Simulation summary

| crystal | symmetry | system | functional | remark | result | observed |
|---|---|---|---|---|---|---|
| PNSe | P32 | - | DFT-LDA | - | elastic Debye temperature 363.5 K | - |
| HgPb3S3Se | Pmmm | - | PET-OMAD-S (machine-learned potential) | - | lowest optical phonon at the zone centre (negative if imaginary) 10.99 cm⁻¹ | - |
| YScIn2N4 | P4mm, tetragonal | -2% biaxial strain in the (001) plane | vdW-DF3-opt1 | - | calculated band gap 0.6 eV | - |
| AsGa3N4 | R3m, rhombohedral | on the lattice of InGa3N4 | PET-OMat-S (machine-learned potential) | without LO-TO splitting | highest zone-center phonon frequency 626 cm-1 | - |
| HfNi6Sn | P4/mmm, tetragonal | - | TM | - | formation energy -0.4 eV/atom | - |
| wurtzite GaAs | P63mc, hexagonal | -1% biaxial strain in the (11-20) plane | DFT-LDA | - | volume 22 Å³/atom | unstrained GaAs (F-43m): volume = 22.59 Å³/atom (diffraction) |
| W3SSe5 | P3m1, trigonal | - | r2SCAN+rVV10 | - | density of states within about 0.2 eV of the Fermi level 0.365 states/eV per atom; shear modulus (Hill average) 28.20 GPa; Young's modulus (Hill average) 69.82 GPa; elastic constant C11 154.3 GPa; elastic constant C12 -2.77 GPa; elastic constant C13 27.05 GPa | - |
| K3LuV2O8 | P-3m1 | - | r2SCAN+D3(BJ)-ATM | without LO-TO splitting | highest zone-center phonon frequency 971 cm-1 | - |